First-principles data

magnesium antimonide (Mg₃Sb₂) in P3̄m1, under uniaxial strain of +1% in the [112̄0] direction by PBEsol (remark: without LO-TO splitting) -> highest zone-center phonon frequency 245 cm⁻¹
Ca2PI in R-3m, at 2 GPa by PBEsol (remark: without LO-TO splitting) -> highest zone-center phonon frequency 270 cm⁻¹
WC-type ZrS in P-6m2 by optB88-vdW (remark: without LO-TO splitting) -> highest zone-center phonon frequency 315 cm⁻¹
AuGa2 in Fm-3m, at 10 GPa by PBEsol (remark: without LO-TO splitting) -> highest zone-center phonon frequency 183 cm⁻¹
HfZrTiN₃ in I4mm by PET-OMat-S (machine-learned potential) (remark: without LO-TO splitting) -> highest zone-center phonon frequency 597 cm⁻¹
B2 IrAl in Pm3̄m by PBE (remark: without LO-TO splitting) -> highest zone-center phonon frequency 292 cm⁻¹
CdHgSSe in P3m1 by Stillinger-Weber (force field) (remark: without LO-TO splitting) -> highest zone-center phonon frequency 344 cm⁻¹
TiAg₂Al in P4mm by EAM (force field) (remark: without LO-TO splitting) -> highest zone-center phonon frequency 260 cm⁻¹
Sc₄C₃ in R3̄m by PBEsol (remark: without LO-TO splitting) -> highest zone-center phonon frequency 616 cm⁻¹
SrCu₂Si₂ in I4/mmm by PET-OMAD-S (machine-learned potential) (remark: without LO-TO splitting) -> highest zone-center phonon frequency 347 cm⁻¹
ZrVB2 in P4/mmm by r2SCAN (remark: without LO-TO splitting) -> highest zone-center phonon frequency 715 cm⁻¹
ScGaAlN₃ in P3m1 by LDA (remark: without LO-TO splitting) -> highest zone-center phonon frequency 729 cm⁻¹
D022 titanium trialuminide, under uniaxial strain of +0.8% in the [001] direction by LDA (remark: without LO-TO splitting) -> highest zone-center phonon frequency 359 cm⁻¹
BaAlGa in P-6m2 by PBE (remark: without LO-TO splitting) -> highest zone-center phonon frequency 258 cm⁻¹
marcasite-type FeP2 in Pnnm by PBEsol (remark: without LO-TO splitting) -> highest zone-center phonon frequency 493 cm⁻¹
TaMo₂ in P3̄m1 by r2SCAN (remark: without LO-TO splitting) -> highest zone-center phonon frequency 231 cm⁻¹
ZnGeN2 in R-3m by PBE (remark: without LO-TO splitting) -> highest zone-center phonon frequency 594 cm⁻¹ [measured: ZnGeN2 (Pna21): highest zone-centre phonon 785.9 cm⁻¹ (single crystal, polarized micro-Raman)]
hexagonal WC in P-6m2, at 5 GPa by PBEsol (remark: without LO-TO splitting) -> highest zone-center phonon frequency 633 cm⁻¹
zinc-blende boron nitride by PBEsol (remark: without LO-TO splitting) -> highest zone-center phonon frequency 1049 cm⁻¹ [measured: highest zone-centre phonon 1056 cm⁻¹ (zinc blende (cubic), Raman scattering)]
hcp rhenium, at p = 6 GPa by PBEsol (remark: without LO-TO splitting) -> highest zone-center phonon frequency 120 cm⁻¹
Ti₂CuAl in I4/mmm by PET-OMat-S (machine-learned potential) (remark: without LO-TO splitting) -> highest zone-center phonon frequency 355 cm⁻¹
B2 NiAl in Pm-3m, at 7.5 GPa by PET-OMAD-S (machine-learned potential) (remark: without LO-TO splitting) -> highest zone-center phonon frequency 325 cm⁻¹
YGaPb in F4̄3m by PBEsol (remark: without LO-TO splitting) -> highest zone-center phonon frequency 160 cm⁻¹
TiO in P63/mmc by PBEsol (remark: without LO-TO splitting) -> highest zone-center phonon frequency 498 cm⁻¹